Crystal  Space group  System  measured  Functional  Remark  Result
Sb$_2$AsS$_2$  C2/m, monoclinic  Ag on the Sb site (Ag$_{\mathrm{Sb}}$) (3-fold site), 1 in 12  -  HSE12s  -  computed largest E$_g$ near the Fermi energy 0.218 eV; computed HOMO-LUMO energy gap ΔE$_{HL}$ 0.134 eV
Mg$_2$SiO$_4$  P$\bar{3}$m1, trigonal  Au on the Si site (Au$_{\mathrm{Si}}$), 1 in 6  undoped Mg2SiO4 (forsterite, Pnma): band gap 7.8 eV  MGGAC  -  computed largest E$_g$ near the Fermi energy 2.216 eV; computed HOMO-LUMO energy gap ΔE$_{HL}$ 1.683 eV
CuSiO$_3$  P2$_1$/m, monoclinic  Hf on the Cu site (Hf$_{\mathrm{Cu}}$), 1 in 6  undoped CuSiO3 (dehydrated dioptase, R-3): band gap 3.52 eV (powder, 300 K, UV-VIS reflectance)  r²SCAN+rVV10  not the ground state  computed largest E$_g$ near the Fermi energy 0.984 eV; computed HOMO-LUMO energy gap ΔE$_{HL}$ 0.000 eV
Li2BaCaP2  P-3m1  -  -  DFT-HSE06  -  computed largest E$_g$ near the Fermi energy 1.360 eV; computed HOMO-LUMO energy gap ΔE$_{HL}$ 1.360 eV
zinc-blende AlN  -  Zr on the Al site (Zr$_{\mathrm{Al}}$), 1 in 27  undoped AlN (zinc blende, F-43m): band gap 5.34 eV (indirect)  DFT-HSE06  -  computed largest E$_g$ near the Fermi energy 4.297 eV; computed HOMO-LUMO energy gap ΔE$_{HL}$ 0.000 eV
α-MoNiO$_4$  -  -  band gap 2.0 eV  BEEF-vdW  -  computed largest E$_g$ near the Fermi energy 1.337 eV; computed HOMO-LUMO energy gap ΔE$_{HL}$ 1.337 eV
Lu2O2S  P-3m1  neutral S vacancy, 30-atom cell  Lu2O2S (P-3m1): optical gap 4.48 eV (at an unstated temperature, by diffuse reflectance, on a powder)  DD-PBE0+SOC  doubtful  computed largest E$_g$ near the Fermi energy 1.901 eV
ordered InAs$_{0.2}$Sb$_{0.8}$  Cm, monoclinic  neutral vacancy on the Sb sublattice (V$_{\mathrm{Sb}}$) (site 2 of 4), 30-atom cell  -  DFT-HSE06  -  computed largest E$_g$ near the Fermi energy 0.333 eV; computed HOMO-LUMO energy gap ΔE$_{HL}$ 0.000 eV